When ZnIn4Sb5 (I-4) is calculated with PBEsol, quasi-harmonic to first order, the direction-averaged linear CTE at 300 K from PBEsol is 5.8 ppm/°C, the mean linear CTE (300–1000 K, PBEsol) is 6.3 ppm/°C and the average Grüneisen parameter at 300 K (PBEsol) is 0.62.

When NbO (Pm-3m) is calculated with PBEsol, quasi-harmonic to first order, the direction-averaged linear CTE at 300 K from PBEsol is 5.2 ppm/°C, the mean linear CTE (300–1000 K, PBEsol) is 6.4 ppm/°C and the average Grüneisen parameter at 300 K (PBEsol) is 1.49. Experiment gives it a linear thermal expansion coefficient of 4.8 10⁻⁶/K (295 to 1123 K, quoted in a table).

When Rh3Te4 (C2/m) is calculated with PBEsol, quasi-harmonic to first order, the direction-averaged linear CTE at 300 K from PBEsol is 8.8 ppm/°C, the mean linear CTE (300–1000 K, PBEsol) is 9.2 ppm/°C and the average Grüneisen parameter at 300 K (PBEsol) is 1.41.

When BiHgNa (P6_3mc) is calculated with PBEsol, quasi-harmonic to first order, the direction-averaged linear CTE at 300 K from PBEsol is 23.8 ppm/°C, the average Grüneisen parameter at 300 K (PBEsol) is 1.68 and the PBEsol thermal pressure coefficient at 300 K is 2.47 MPa/K.

When Ni6Co6PuB6 (R-3m) is calculated with PBEsol, quasi-harmonic to first order, the direction-averaged linear CTE at 300 K from PBEsol is 7.6 ppm/°C, the mean linear CTE (300–1000 K, PBEsol) is 9.0 ppm/°C, the average Grüneisen parameter at 300 K (PBEsol) is 1.46 and the PBEsol thermal pressure coefficient at 300 K is 5.26 MPa/K.

When Ta2SrS4 (Imm2) is calculated with PBEsol, quasi-harmonic to first order, the direction-averaged linear CTE at 300 K from PBEsol is 7.2 ppm/°C, the mean linear CTE (300–1000 K, PBEsol) is 7.8 ppm/°C and the average Grüneisen parameter at 300 K (PBEsol) is 1.02.

We ran PBEsol, quasi-harmonic to first order on Sn3GaZr5 (P6_3/mcm) and found that its direction-averaged linear CTE at 300 K from PBEsol is 8.7 ppm/°C, its mean linear CTE (300–1000 K, PBEsol) is 9.1 ppm/°C, its average Grüneisen parameter at 300 K (PBEsol) is 1.59 and its PBEsol thermal pressure coefficient at 300 K is 3.05 MPa/K.

When La4Pb3 (I-43d) is calculated with PBEsol, quasi-harmonic to first order, the direction-averaged linear CTE at 300 K from PBEsol is 10.7 ppm/°C, the mean linear CTE (300–1000 K, PBEsol) is 10.6 ppm/°C, the average Grüneisen parameter at 300 K (PBEsol) is 1.24 and the PBEsol thermal pressure coefficient at 300 K is 1.55 MPa/K.

When Mg2Pd6B (Fm-3m) is calculated with PBEsol, quasi-harmonic to first order, the direction-averaged linear CTE at 300 K from PBEsol is 10.5 ppm/°C, the mean linear CTE (300–1000 K, PBEsol) is 11.2 ppm/°C, the average Grüneisen parameter at 300 K (PBEsol) is 1.85 and the PBEsol thermal pressure coefficient at 300 K is 4.87 MPa/K.

We ran PBEsol, quasi-harmonic to first order on LaTc2Si2B (P4/mmm) and found that its direction-averaged linear CTE at 300 K from PBEsol is 6.9 ppm/°C, its mean linear CTE (300–1000 K, PBEsol) is 7.7 ppm/°C, its average Grüneisen parameter at 300 K (PBEsol) is 1.50 and its PBEsol thermal pressure coefficient at 300 K is 3.38 MPa/K.

When SnTl3Zr5 (P6_3/mcm) is calculated with PBEsol, quasi-harmonic to first order, the direction-averaged linear CTE at 300 K from PBEsol is 11.5 ppm/°C, the mean linear CTE (300–1000 K, PBEsol) is 11.9 ppm/°C, the average Grüneisen parameter at 300 K (PBEsol) is 1.90 and the PBEsol thermal pressure coefficient at 300 K is 3.55 MPa/K.

We ran PBEsol, quasi-harmonic to first order on Sn4Pb3Rh3 (Im-3m) and found that its direction-averaged linear CTE at 300 K from PBEsol is 12.9 ppm/°C, its mean linear CTE (300–1000 K, PBEsol) is 13.3 ppm/°C, its average Grüneisen parameter at 300 K (PBEsol) is 2.00 and its PBEsol thermal pressure coefficient at 300 K is 3.77 MPa/K.

We ran PBEsol, quasi-harmonic to first order on InGe3Si6 (I-4m2) and found that its direction-averaged linear CTE at 300 K from PBEsol is 2.9 ppm/°C, its mean linear CTE (300–1000 K, PBEsol) is 3.8 ppm/°C and its average Grüneisen parameter at 300 K (PBEsol) is 0.41.

We ran PBEsol, quasi-harmonic to first order on Fe4ZnB4 (Immm) and found that its direction-averaged linear CTE at 300 K from PBEsol is 8.5 ppm/°C, its mean linear CTE (300–1000 K, PBEsol) is 10.0 ppm/°C, its average Grüneisen parameter at 300 K (PBEsol) is 1.54 and its PBEsol thermal pressure coefficient at 300 K is 5.73 MPa/K.

We ran PBEsol, quasi-harmonic to first order on TlLiI2 (I4/mcm) and found that its direction-averaged linear CTE at 300 K from PBEsol is 46.8 ppm/°C and its average Grüneisen parameter at 300 K (PBEsol) is 2.22.

When Ca4Rh6TlP6 (Im-3m) is calculated with PBEsol, quasi-harmonic to first order, the direction-averaged linear CTE at 300 K from PBEsol is 11.7 ppm/°C, the mean linear CTE (300–1000 K, PBEsol) is 12.4 ppm/°C, the average Grüneisen parameter at 300 K (PBEsol) is 1.57 and the PBEsol thermal pressure coefficient at 300 K is 3.48 MPa/K.